## trigonal NbW2AlN4 (niobium tungsten aluminum nitride) in P3m1
DFT-HSE06 results
atomic volume: 11.6 Å³ per atom

## SrCu2O3 in Cmmm
CHGNet 0.3.0 (machine-learned potential) results
atomic volume: 13.5 Å³ per atom

## rhombohedral Sb3GaS3Se3 in R3
DFT (LDA) results
atomic volume: 25.0 Å³ per atom

## ilmenite-type magnesium metagermanate
PBEsol+D3(BJ) results
atomic volume: 9.8 Å³ per atom
experimental value: volume 9.67 Å³/atom (diffraction)

## tetragonal LaNi2B2C (lanthanum nickel borocarbide) in I4/mmm
DFT-HSE06 results
atomic volume: 11.5 Å³ per atom

## B-type lutetia
DFT-HSE06 results
atomic volume: 13.0 Å³ per atom
experimental value: Lu2O3 (I213): volume 14.02 Å³/atom (diffraction)

## Cs2ZnCl4 in I4/mmm
DFT-HSE06 results
atomic volume: 31.9 Å³ per atom

## MgZn2S3 in P3m1
DFT-PBEsol results
atomic volume: 20.3 Å³ per atom